Computed values

| Formula | Symmetry | Case | measured | Theory | Remark | V/N [Å³ per atom] |
|---|---|---|---|---|---|---|
| Y₈Te₃ | C2/m, No. 12 | - | - | PET-OMAD-S (machine-learned potential) | - | 28.7 |
| In₃Sc₄N₇ | I4mm, No. 107 | - | - | DFT (PBEsol) | - | 11.8 |
| ZrCo₂Si₂ | I4/mmm, No. 139 | [100] axis strained uniaxially by -1% | - | mBEEF | - | 13.0 |
| SnTiSe4 | P-42c | at 1.5 GPa | - | DFT (PBEsol) | - | 26.4 |
| Cu4AgAl5 | P4/mmm | -2.4% uniaxial strain along [110] | - | DFT (PBEsol) | - | 13.6 |
| HfSbO4 | C2/m | - | - | vdW-DF2 | - | 15.4 |
| Al₆Ag₂NiMo | Amm2, No. 38 | at 6 GPa | - | r2SCAN meta-GGA | - | 14.3 |
| dibismuth tritelluride | Fdd2, No. 43 | - | Bi2Te3 (R-3m): volume = 33.87 Å³/atom (diffraction) | DFT (PBEsol) | - | 34.2 |
| Ni₄PtCo₂Fe | Pmmm, No. 47 | - | - | HISS | - | 12.4 |
| CoSr₂O₃Cl | P4/nmm, No. 129 | alternating spin-up and spin-down (100) planes | CoSr2O3Cl (P4/nmm): volume = 15.57 Å³/atom (diffraction) | r2SCAN meta-GGA | doubtful: the run may have ended in a false, metastable or unconverged electronic or spin state | 15.5 |
| GaNi₅P | P4/mmm, No. 123 | - | - | HSE06 hybrid DFT | - | 11.2 |
| SnGaPt₆ | Fm3̄m, No. 225 | - | - | OFR2 | - | 15.5 |